First-principles data

formula & space group & theory & volume per atom [Å³/atom] & lab value \\
\hline
La₂AgZn₃In₄ & P4̄m2, tetragonal & r²SCAN & 23 & - \\
CaHfPd₂ & P4/mmm, tetragonal & r²SCAN & 20 & - \\
PdPt₄S₈ & R3̄m, rhombohedral & r²SCAN & 20 & - \\
TaNi₂Pt₅ & Pbam, orthorhombic & r²SCAN & 14 & - \\
Y₂Mo₂Ge₂C & C2/m, monoclinic & r²SCAN & 18 & - \\
CsScF₄ & Cmcm, orthorhombic & r²SCAN & 19 & - \\
Nd3Ni13B2 & P6/mmm & r²SCAN & 13 & volume = 13.14 Å³/atom (diffraction) \\
Eu₅Si₃O₁₂F & P1̄, triclinic & r²SCAN & 13 & Eu5Si3O12F (P63/m): volume = 13.24 Å³/atom (diffraction) \\
RaSrPdO₂F₂ & I4mm, tetragonal & r²SCAN & 17 & - \\
ScZr₃Zn₄ & P4/mmm, tetragonal & r²SCAN & 18 & - \\
Bi₃Se₂S₂ & C2/m, monoclinic & r2SCAN+rVV10 & 29 & - \\
La₈RhIn₂ & C2/m, monoclinic & r²SCAN & 32 & - \\
Sc₂Cu₅Al₅ & Pmmm, orthorhombic & r²SCAN & 15 & - \\
Cr₃Ni₇ & C2/m, monoclinic & r²SCAN & 11 & - \\
LiCu3TiSe4 & P-43m & r²SCAN & 21 & - \\
HfIr₂Cu & P4/mmm, tetragonal & r²SCAN & 15 & - \\
K2Fe2SeS3 & P1 & r2SCAN+rVV10 & 25 & - \\
NiCu₃ & Pnma, orthorhombic & r²SCAN & 11 & - \\
InAlF4 & C2/m & r2SCAN+rVV10 & 15 & - \\
Li₉V₅Si₂O₁₆ & P1̄, triclinic & r2SCAN+U & 8 & - \\
Fr₂RbSbBr₆ & Fm3̄m, cubic & r2SCAN+rVV10 & 42 & - \\
ordered SrAu₃Ge₀.₅Si₀.₅ & Pmmn, orthorhombic & r²SCAN & 22 & - \\
LaTa₂Co₉ & R3̄m, rhombohedral & r²SCAN & 13 & - \\
Sc₇Zr₅ & Cm, monoclinic & r²SCAN & 24 & - \\